Calculated properties

Formula & Space group & Case & lab value & Method & Remark & Result \\
\hline
orthorhombic silver sulfate & Fddd & - & formation enthalpy -715 kJ/mol (orthorhombic, 298 K) & r2SCAN+rVV10 & - & E$_{form}$ -1.01 eV per atom \\
barium manganese arsenide (BaMn$_2$As$_2$) & I4/mmm & r²SCAN-relaxed geometry & band gap 0.86 eV (single crystal, infrared transmission) & G0W0@HSE06 with spin-orbit coupling & - & computed E$_{gap}$ 1.00 eV \\
rhombohedral sulfur & - & - & volume 24.10 Å³/atom (diffraction) & r2SCAN+rVV10 & - & atomic volume 23.1 Å3/atom \\
LuCoC2 & Amm2 & - & - & DFT (LDA) & - & net magnetization 0.00 μB per atom \\
Bi2ZnB2O7 & Pba2 & on the r2SCAN structure & - & evGW0 & - & computed smallest direct band-gap energy E$_g$,dir 4.73 eV \\
YLF (YLF) & - & - & highest zone-centre phonon 447 cm⁻¹ (Raman) & PBEsol, harmonic, on the crystal relaxed again in that & without LO-TO splitting & maximum zone-center phonon frequency (no LO-TO splitting) 453 cm⁻¹ \\
orthorhombic lead chloride & - & - & band gap 4.86 eV (orthorhombic, 5 K, from n=1 and n=2 excitons, assumed hydrogenic, exciton series) & r2SCANh & - & computed E$_{gap}$ 4.91 eV \\
ceria (CeO$_2$) & - & - & refractive index 2.2 (fluorite, infrared) & PBE+D3 & of the electrons alone, at long wavelengths & index of refraction (n) 2.79; birefringence Δn 0.000 \\
Zn4Si2O7(OH)2·H2O & Imm2 & - & a = 8.367, b = 10.73, c = 5.115 Å (diffraction, on the paper's own axes) & BLYP & - & a-axis length 8.606 Å; length of lattice vector b 10.911 Å; cell parameter along the c axis 5.231 Å \\
orthorhombic heptachromium tricarbide & - & - & volume 9.63 Å³/atom (diffraction) & PET-OMat (a learned potential that was trained on PBE), at its own relaxed structure and not DFT's & - & atomic volume 9.4 Å3/atom \\
Rb3Sb2Br9 & P-3m1 & - & - & optB86b-vdW & - & E$_{form}$ -1.17 eV per atom \\
ZrSnS3 & Pnma & - & a = 9.188, b = 3.717, c = 13.839 Å (diffraction, on the paper's own axes) & r2SCAN+D3 & - & a-axis length 9.307 Å; length of lattice vector b 3.726 Å; cell parameter along the c axis 13.804 Å \\
Ti5Si3 & P63/mcm & - & shear modulus 96 GPa (single crystal, Hill average of elastic constants measured by resonance), Young's modulus 235 GPa (polycrystal, nanoindentation at 50 mN), Poisson's ratio 0.22 (hexagonal D88 (Mn5Si3 type), single crystal, derived from measured single-crystal elastic constants), C11 285 GPa (hexagonal Ti5Si3, 298 K), C12 106 GPa (single crystal, rectangular parallelepiped resonance), C13 53 GPa & vdW-DF3-opt2 & - & isotropic shear modulus 95.0 GPa; Young's modulus of a randomly oriented polycrystal 234 GPa; effective isotropic Poisson ratio 0.231; stiffness matrix element C11 287 GPa; stiffness matrix element C12 116 GPa; stiffness matrix element C13 56.9 GPa \\
rock-salt TiN & Fm-3m & - & - & DFT (r2SCAN) & - & zone-center transverse-optic mode frequency ω$_{TO}$ 523 cm⁻¹ \\
antiferroelectric potassium cyanide & - & - & - & RPBE & - & isotropic shear modulus 4.34 GPa; Young's modulus of a randomly oriented polycrystal 11.6 GPa; effective isotropic Poisson ratio 0.340 \\
α-calcium hydride & - & - & - & HSE06+D3 & - & computed E$_{gap}$ 4.06 eV \\
LiGaSe2 & Pna21 & - & - & rev-vdW-DF2 & - & E$_{form}$ -0.90 eV per atom \\
LiCa$_3$OsO$_6$ & R$\bar{3}$c & - & ordered moment 2.2 μB (for Os, neutron powder diffraction) & r2SCAN+rVV10 & - & spin moment of osmium 1.30 Bohr magnetons \\
orthorhombic LuFeO$_3$ & - & - & - & vdW-DF3-opt2 & - & E$_{form}$ -2.59 eV per atom \\
hcp dysprosium & P6$_3$/mmc & - & shear modulus 25.5 GPa (hcp), Young's modulus 61.4 GPa (CRC handbook value), Poisson's ratio 0.238 (hcp), C11 74 GPa (single crystal), C12 26.16 GPa (hexagonal, single crystal, 298 K), C13 21.8 GPa (295 K, measured values compiled by Hearmon) & DFT-PBE & - & isotropic shear modulus 25.4 GPa; Young's modulus of a randomly oriented polycrystal 63.0 GPa; effective isotropic Poisson ratio 0.239; stiffness matrix element C11 70.7 GPa; stiffness matrix element C12 20.1 GPa; stiffness matrix element C13 24.9 GPa \\
RbTbSe2 & R-3m & - & volume 30.37 Å³/atom (153 K, diffraction) & HSE06+D3 & - & atomic volume 29.2 Å3/atom \\
zincblende zinc telluride & - & - & bulk modulus 51 GPa & BLYP & - & bulk modulus K 36 GPa \\
C40 NbSi2 & P6222 & - & formation enthalpy -32.1 kcal/mol (298 K) & optB88-vdW & - & E$_{form}$ -0.42 eV per atom \\
NaV$_2$O$_4$ & C2/c & - & - & r2SCANh & - & spin moment of vanadium 1.15 Bohr magnetons \\
rocksalt lithium chloride & - & - & bulk modulus 29.8 GPa (rocksalt, 293 K) & r2SCAN, Reuss's bound at 300 K & - & bulk modulus K 29 GPa \\
Bi4Si3O12 & I-43d & - & optical gap 4.35 eV (single crystal, transmission cut-off wavelength) & r2SCAN+D4 & - & computed E$_{gap}$ 4.60 eV \\
Li$_3$NiCoMnO$_6$ & C2 & - & - & r2SCAN0 & - & a-axis length 4.926 Å; length of lattice vector b 8.509 Å; cell parameter along the c axis 4.983 Å; β angle 109.44 degrees \\
antifluorite sodium selenide & Fm$\bar{3}$m & - & volume 26.31 Å³/atom (diffraction) & DFT (r2SCAN) & - & atomic volume 26.0 Å3/atom \\
zircon-type ScPO4 & I41/amd & - & a = 6.571, c = 5.789 Å (xenotime (zircon-type) tetragonal, 300 K, powder XRD) & vdW-DF2 & - & a-axis length 6.706 Å; cell parameter along the c axis 5.920 Å \\
BaLa$_2$In$_2$S$_7$ & Pbam & - & - & AM05 & - & atomic volume 24.0 Å3/atom \\
Ca$_3$Cr$_2$Si$_3$O$_{12}$ & Ia$\bar{3}$d & - & volume 10.79 Å³/atom (diffraction) & revPBE & - & atomic volume 11.4 Å3/atom \\
Cu2MnAl Heusler alloy & Fm-3m & - & volume 13.17 Å³/atom (diffraction) & DFT (r2SCAN) & - & atomic volume 12.9 Å3/atom \\